Simulation summary

r²SCAN gives HfCo2PdSi4 (Pm) (-1.5% biaxial strain in the (010) plane) a volume per atom of 13 Å³/atom. GGA-PBE predicts that ordered Sn₀.₇₅Si₀.₂₅O₂ (No. 65) (under an applied pressure of 15 GPa) has a cell length a of 6.427 Å, a lattice parameter b of 6.435 Å, a c of 6.134 Å, a D_calc of 6.704 g/cm3, an average nearest-neighbor distance of 1.887 Å and a minimum distance from Sn to its nearest neighbors of 1.977 Å. PET-OMat-S (machine-learned potential) predicts that NbRuB (No. 189) (uniaxial [11-20] strain of -3%) has a volume per atom of 12 Å³/atom. mBJ predicts that chalcopyrite CuGaSe₂ (uniaxially strained by +1% along [110], zero transverse strain) has a theoretical min. direct gap of 0.991 eV. Experimentally, unstrained CuGaSe2 (I-42d) has a band gap of 1.68 eV (bulk). HSE06@PBE gives MgZn2O3 (P3m1) a theoretical E_g of 3.0 eV. In the lab, MgZn2O3 (alloy, P63mc) shows a band gap of 3.99 eV (film, optical transmission). r²SCAN predicts that CoNiAl₂ (No. 4) (under an applied pressure of 6 GPa) has a density of states N(E) averaged over approximately E_F ± 0.2 eV of 0.712 states/eV per atom. GGA-PBEsol predicts that Cd3ZnSe4 (Cm) (+1% biaxial strain in the (010) plane) has a volume per atom of 27 Å³/atom. PET-MAD-S 1.6 (machine-learned potential) gives Ga2B3N3As2 (Cm) a lowest ω_opt(Γ) (< 0 if imaginary) of -262.4 cm^-1. DFT-LDA predicts that HgF2 (Fm-3m) has a volume per atom of 14 Å³/atom. Experimentally, it has a volume of 14.17 Å³/atom (diffraction). PET-OMat-S (machine-learned potential) gives HfPtNi₂Si₄ (No. 6) (remark: without LO-TO splitting) an ω_max(Γ) of 412 cm^-1. HSE06@PBE gives rock-salt CsCl (under an applied pressure of 2 GPa) a theoretical min. direct gap of 6.551 eV. In the lab, CsCl (Pm-3m) at ambient pressure shows a band gap of 8.3 eV. PET-OMat-S (machine-learned potential) gives L12 TiNi₃ a volume per atom of 12 Å³/atom. In experiments on TiNi3 (P63/mmc), the volume is 11.67 Å³/atom (diffraction). HSE06@PBE predicts that ordered Ta₁.₅Nb₀.₅O₅ (No. 6) ((100) biaxial strain, ε = +4.5%) has a theoretical E_g of 3.5 eV. GGA-PBE predicts that In₃Na₅O₄ (No. 25) (uniaxial [010] strain of -0.5%) has a strain energy E_s of 0.067 meV atom⁻¹ and a uniaxial stress (+ tensile, − compressive) of -0.167 GPa. GGA-PBEsol predicts that LiCaHfNbO₆ (No. 216) has a volume per atom of 13 Å³/atom. GGA-PBEsol predicts that MgCd2Zn5O8 (P3m1) has a cell length a of 3.301 Å, a c of 21.65 Å, a D_calc of 5.723 g/cm3 and an average nearest-neighbor distance of 1.999 Å. GGA-PBE predicts that SbAlP2 (Cm) has a theoretical E_g of 0.4 eV. PBE+D3 gives Ba₂HgB₂O₆ (No. 166) a volume per atom of 15 Å³/atom. GGA-PBE predicts that Ag₂PbGeS₄ (No. 39) has a density of states N(E) averaged over approximately E_F ± 0.4 eV of 0.123 states/eV per atom. GGA-PBE predicts that Ge₂ZrTiO₈ (No. 111) (in the Hf₂ZrTiO₈ lattice) has an average nearest-neighbor distance of 1.954 Å and a mean distance between the germanium site and the 8 closest atoms of 2.226 Å. MACE-MPA-0 (machine-learned potential) gives a 2D slab of AsSbSeTe₂ (+6% equibiaxial in-plane strain) a strain energy E_s of 44.43 meV atom⁻¹ and a mean normal membrane stress (tension positive) of 3.611 N/m. PET-OMat-S (machine-learned potential) gives Co₄CdB₄Pb (No. 65) a lowest ω_opt(Γ) (< 0 if imaginary) of -33.89 cm^-1. GGA-PBE predicts that ordered Hg₀.₅Zn₀.₅Se (No. 156) has a lowest ω_opt(Γ) (< 0 if imaginary) of 30.60 cm^-1. GGA-PBE predicts that ordered Hf₀.₅Zr₀.₅O₂ (No. 115) (under an applied pressure of 2 GPa) has a ΔV/V of -1.161 %.